{"formula": "BaMgF4", "sg": "Cmcm", "case": "Au substituting for Mg, 1 in 4", "xc": "PET-OMat-S (machine-learned potential)", "substitution energy E_sub [eV]": 8.6}
{"formula": "tetragonal Ga3AgSr2Ge4", "sg": "P-4m2, tetragonal", "case": "neutral point defect Ag_Ga (5-fold site), 30-atom cell", "xc": "DFT-LDA", "N(E) within ~0.4 eV of E_F [states/eV per atom]": 0.339}
{"formula": "tetragonal PtPdCaGe2", "sg": "I-4m2, tetragonal", "case": "neutral point defect V_Ge, 25-atom cell, from the pure elements", "xc": "DFT (PBEsol)", "E_f [eV]": 1.6}
{"formula": "tetragonal ordered In0.75Ga0.25P", "sg": "P-4m2, tetragonal", "case": "neutral point defect V_In (site 1 of 2), 32-atom cell", "xc": "HSE06 hybrid DFT", "computed widest band gap in the vicinity of the Fermi level [eV]": 1.083, "computed HOMO-LUMO energy gap ΔE_HL [eV]": 0.000, "lab value": "In0.75Ga0.25P (P63mc): band gap = 1.6 eV (nanostructure, 10 K, photoluminescence assigned to band-to-band emission)"}
{"formula": "rhombohedral Sn3VS8", "sg": "R-3m, rhombohedral", "xc": "DFT-LDA", "N(E) within ~0.4 eV of E_F [states/eV per atom]": 0.451, "degree of spin polarisation around E_F [%]": 40.24, "highest spin magnetic moment among all atomic sites [Bohr magnetons]": 0.786}
{"formula": "tetragonal W3HfN2", "sg": "P4mm, tetragonal", "xc": "PET-OMat-S (machine-learned potential)", "shear modulus (VRH average) [GPa]": 132.3, "Young's modulus E in the Hill approximation [GPa]": 344.3, "second-order elastic constant C11 [GPa]": 416.8, "second-order elastic constant C12 [GPa]": 239.9, "second-order elastic constant C13 [GPa]": 197.7, "second-order elastic constant C33 [GPa]": 492.1}
{"formula": "Mn2Ga2Sn", "case": "(0001) film, about 15 Å thick (on the ordered crystal's own axes), with Al for the outermost Ga", "xc": "vdW-DF2", "workfunction [eV]": 4.6}
{"formula": "triclinic Pd8Si2S", "sg": "P-1, triclinic", "xc": "HSE06 hybrid DFT", "N(E) within ~0.4 eV of E_F [states/eV per atom]": 0.306}